DFT results

PBE gives a substitutional Pb impurity at the Ga site (6-fold site) in GaAlO₃ (Cm) (on 1 of 6 sublattice sites) a computed maximum bandgap in the neighbourhood of the Fermi energy of 1.779 eV and a computed E_gap (HOMO-LUMO) of 0.000 eV. Experimentally, GaAlO3 (alloy, R-3c) has a band gap of 6.45 eV (film, XPS energy-loss onset).

LDA predicts that a (111) slab of IrSi₂ (~10 Å thick, outermost Si replaced by Al) (remark: doubtful) has a work function of 4.27 eV.

SevenNet-0 (machine-learned potential) predicts that orthorhombic LaScO3 (Pnma) has a formation enthalpy of -3.58 eV per atom.

r2SCAN+D3(BJ)-ATM predicts that a neutral vacant W site in W₂Ta₃ (Fmmm) (35-atom supercell, Ta-rich conditions) (remark: doubtful: it includes the strain energy of another functional's geometry) has a formation energy of 4.26 eV.

r2SCAN+rVV10 predicts that HInO₂ (Pmn2₁) has a cell volume per atom of 9.9 Å³ per atom. When it is measured, the volume is 9.80 Å³/atom (diffraction).

PBEsol predicts that a substitutional Cd impurity at the In site (site 3 of 3) in In₃Ga₂Sb₅ (R3m) (with 11.1% cadmium) (remark: doubtful) has a N(E) within ~0.4 eV of EF of 0.134 states/eV per atom.

PBEsol predicts that a substitutional Mn impurity at the W site (site 1 of 2) in W₃MoSi₈ (P2/m) (on 1 of 6 sublattice sites) has a cell parameter a of 4.492 Å, a unit cell dimension b of 4.505 Å, a c-axis lattice parameter of 7.800 Å, an average bond length at the dopant site (10 nearest neighbors) of 2.557 Å and a relative variation of the volume per atom of -1.532 %.

PET-MAD-S 1.6 (machine-learned potential) gives Y3BiCl12 (Im-3m) (remark: doubtful: the cell and its end members may not have kept one structure) an E_mix (ref. BiCl₃ and YCl₃, both Pm-3m) of 3.636 meV atom⁻¹.

LDA predicts that a ZrTiO₄(100) slab (P2₁) (d_slab = 9.7 Å) has an ionization potential of 7.55 eV.

PBEsol gives a neutral vacant P site in high-temperature tetragonal NbPO₅ (periodic cell with 28 atoms) a M_tot per cell of 5 μ_B and a maximum local spin moment of 0.861 μ_B.

PBE gives a neutral native In interstitial in In₃Al₂As₃Sb₂ (Cm) (relative to the pure elements, supercell of 30 atoms) a formation energy of 2.02 eV.

PBEsol gives the (010) surface of Mg2SnS3 (Immm) (8.2 Å film) a surface energy of 0.32 J/m2.

HSE06 gives Bi substituting for Sb (site 1 of 2) in hexagonal GeSb4Te7 (P-3m1) (1 in 16) a computed maximum bandgap in the neighbourhood of the Fermi energy of 0.532 eV and a computed E_gap (HOMO-LUMO) of 0.532 eV. When GeSb4Te7 (amorphous) is measured, the optical gap is 0.5 eV (film, optical transmission).

HSE06@PBE predicts that a 2D slab of 2H-WTe₂ (P6₃/mmc) (layer number N = 1) has a conduction band minimum below the vacuum level of 3.16 eV.

optB86b-vdW gives B20 FeSi (remark: doubtful: it includes the strain energy of another functional's geometry) a formation enthalpy of -0.53 eV per atom. As measured, it has a formation enthalpy of -80.39 kJ/mol (298 K, calorimetry by Körber and Oelsen).

revTPSS predicts that MnSe (P-3m1) has a maximum local spin moment of 3.970 μ_B.

PBE predicts that a neutral vacant Hf site in C15 HfZn₂ (Fd-3m) (periodic cell with 24 atoms) has an average nearest-neighbor outward relaxation at the defect site of -0.024 Å and a maximum host-atom displacement Δr_max of 0.186 Å.

PBE gives a (10-10) slab of GaAs (~10 Å thick, outermost As replaced by N) a conduction band minimum below the vacuum level of 4.49 eV.

PBE+D3(BJ) predicts that a substitutional S impurity at the P site in Na3As-type Li₃P (on 1 of 6 sublattice sites) (remark: doubtful: the moment doesn't fit the electron count, so bands are partly filled on this k-mesh) has a M_tot per cell of 0.852 μ_B and a maximum local spin moment of 0.014 μ_B.

vdW-DF-C09 gives a 2D slab of Sn₃GeS₄Se₄ (P3m1) (layer number N = 1) an orientationally averaged effective hole mass (harmonic average) of 0.718 mₑ.

PBE gives a FeNiB₂(010) slab (Pmn2₁) (d_slab = 10.4 Å) (remark: doubtful) a work function of 4.46 eV.

PBEsol gives a bcc Nb(110) slab (d_slab = 4.6 Å) a surface energy of 2.35 J/m2. Experiment gives Nb (Im-3m) a mean surface energy of 2.1 J/m² (high temperature, near melting point).

PBE gives a CaF2-type NiSi₂(111) slab (d_slab = 6.3 Å) an average distance from each atom to its closest neighbor of 2.331 Å, a slab thickness between the outermost nuclei of 4.444 Å and a smallest interatomic separation of 2.331 Å.

rev-vdW-DF2 predicts that Sn₂AsBr (Pmn2₁) has a cell volume per atom of 29.5 Å³ per atom.